α-B2O3 [P3121], started as P31 by SCAN → volume 9.0 Å³ per atom [lab value: volume = 9.05 Å³/atom (diffraction)]
Sn₂TeS₆ [P-31m, #162] by LDA → mean electron effective mass 0.53 electron masses
MoPt₂Se₆ [C2/m, #12] by PBEsol+SOC → density of states within about 0.2 eV of the Fermi level 0.463 states/eV per atom, largest spin moment on one atom 1.387 μB, largest orbital moment on one atom, in size 0.048 μB
LiZnSeH [R-3m, #166] by LDA (remark: doubtful: it relaxed to a cell whose proportions differ from the given one's by over 8%) → volume 14.6 Å³ per atom
NaLiTiTeO₆ [R3, #146] by mBJ → median energy of the optical transitions 8.730 eV
Sr₆Al₂O [Fm-3m, #225] by MACE-MPA-0 (machine-learned potential) → shear modulus (Hill average) 17.54 GPa, Young's modulus (Hill average) 42.57 GPa, elastic constant C11 39.92 GPa, elastic constant C12 17.13 GPa, elastic constant C44 23.43 GPa, Poisson's ratio (Hill average) 0.213
HgSnSeTe [P6₃mc, #186] by r2SCAN+rVV10 → calculated smallest direct gap 0.576 eV
PbTl₂Se₂O₈ [R-3m, #166] by r²SCAN → mean electron effective mass 0.65 electron masses